First-principles data

TaWSi4 (space group C2/m)
functional: DFT-PBE
volume: 14.2 Å³ per atom

WMoSi4 (space group P4/mmm)
functional: DFT-PBEsol
volume: 13.3 Å³ per atom

ordered Sc0.5Al0.5N (space group P4/mmm)
functional: DFT-PBEsol
volume: 9.9 Å³ per atom

layered alpha-lithium aluminium oxide
functional: DFT-PBEsol
volume: 8.0 Å³ per atom
measured: LiAlO2 (P41212): volume 10.43 Å³/atom (345 K, diffraction)